At the PET-OMat-S (machine-learned potential) level, AgCu3 (space group Pmmm) shows an average volume per atom of 13.3 Å³ per atom.
At the MS0 level, Zr2NbC3 (space group I4/mmm) shows an average volume per atom of 12.4 Å³ per atom.
Experimentally, PbZrO3 (Pbam) has a volume of 14.25 Å³/atom (300 K, diffraction). According to r²SCAN+rVV10, PbZrO<sub>3</sub> (space group R-3) has an average volume per atom of 16.4 Å³ per atom.
At the HSE06 level, Cd<sub>3</sub>Hg<sub>2</sub>Se<sub>5</sub> (space group I-4m2) (+2% [100] uniaxial strain) shows an average volume per atom of 29.4 Å³ per atom.
At the HSE06 level, Ca<sub>2</sub>Pd<sub>3</sub>Ga (space group R-3m) shows an average volume per atom of 19.0 Å³ per atom.
According to r²SCAN, BaBi2ZrO6 (space group R-3) (at 1.5 GPa) has an average volume per atom of 17.2 Å³ per atom.
According to HSE06, Ca<sub>2</sub>MgN<sub>2</sub> (space group C2/m) (under biaxial strain of -1% in the (001) plane) has an average volume per atom of 17.3 Å³ per atom.
At the r²SCAN+SOC level, Nb<sub>2</sub>B (space group R3m) shows an average volume per atom of 14.2 Å³ per atom.
At the r²SCAN+rVV10 level, NaRb2TlF6 (space group R-3) shows an average volume per atom of 16.6 Å³ per atom.
According to PET-MAD-S 1.6 (machine-learned potential), Ti<sub>6</sub>Ga<sub>2</sub>C (space group P4/mmm) has an average volume per atom of 15.1 Å³ per atom.
At the PET-MAD-S 1.6 (machine-learned potential) level, InAl2As3 (space group Imm2) (-2.4% biaxial strain in the (001) plane) shows an average volume per atom of 24.0 Å³ per atom.
According to PET-OMat-S (machine-learned potential), Cu<sub>2</sub>CdPbS<sub>2</sub>Se<sub>2</sub> (space group Fmm2) has an average volume per atom of 24.3 Å³ per atom.